DFT results

1. CdSiN2 (space group I-42d, no. 122), -0.75% (001) biaxial strain: HSE06 calculated energy gap 3.1 eV
2. Sr2Se3 (strontium selenide) (space group I41md, no. 109), at 3 GPa: HSE06 calculated energy gap 1.2 eV
3. CoNiW2Sb4 (cobalt nickel tungsten antimonide) (space group P-3m1, no. 164): r²SCAN+rVV10 calculated energy gap 0.0 eV
4. TaSi (space group I41md), on the lattice of TaAs: HSE12s calculated energy gap 0.0 eV
5. TiPt2 intermetallic (space group Immm, no. 71): r²SCAN+SOC calculated energy gap 0.0 eV
6. thortveitite-type Sc2Ge2O7, +0.75% (100) biaxial strain: DSH+SOC calculated energy gap 7.9 eV
7. KNaZrCl6 (space group I-4): GW (G₀W₀@PBE) calculated energy gap 6.3 eV
8. MgCdSi2P4 (space group I-4): HISS calculated energy gap 2.4 eV
9. PbZn3Se2Te2 (space group R3m, no. 160): HSEsol calculated energy gap 1.0 eV
10. Mg2Cd2STe3 (space group Cm, no. 8): optB88-vdW calculated energy gap 1.1 eV
11. BiTeSe (space group C2/m, no. 12): HSE06 calculated energy gap 0.7 eV
12. BaCaCO3F2 (space group P63/mmc, no. 194): HSE06 calculated energy gap 6.9 eV
13. SrScSn (space group P4/nmm): HSE06 calculated energy gap 0.0 eV
14. Hg3Zn2Se2Te3 (space group Imm2, no. 44): rev-vdW-DF2+U calculated energy gap 0.0 eV
15. PbV2O6 (lead vanadium oxide) (space group C2/m, no. 12): HSE06 calculated energy gap 3.4 eV; vs expt.: PbV2O6 (Pnma): band gap 2.6 eV
16. In4Sb3Se (space group I-42m, no. 121): HSE06 calculated energy gap 0.0 eV
17. MgVO3 (space group Cmcm): evGW0@r²SCAN calculated energy gap 3.9 eV
18. Ta8AlGaGe2 (tantalum aluminum gallium germanide) (space group P422, no. 89), -1.2% (001) biaxial strain: TASK calculated energy gap 0.0 eV
19. delafossite CuGaO2, at 2.5 GPa: r²SCAN calculated energy gap 1.4 eV; vs expt.: CuGaO2 (R-3m) at ambient pressure: band gap 2.55 eV (powder, optical absorption)
20. Rb2CaCl2I2 (space group I4/mmm, no. 139), at 6 GPa: r²SCAN+D4 calculated energy gap 4.4 eV
21. rock-salt SrO, -0.8% (001) biaxial strain: DD-r²SCANH calculated energy gap 6.1 eV; vs expt.: unstrained SrO (Fm-3m): band gap 6.0 eV
22. MgPt2In (space group P4/mmm): OFR2 calculated energy gap 0.0 eV
23. HfTaNbCu (space group F-43m): HSE06 calculated energy gap 0.0 eV
24. NbMo2Al (space group Ama2): HSE06 calculated energy gap 0.0 eV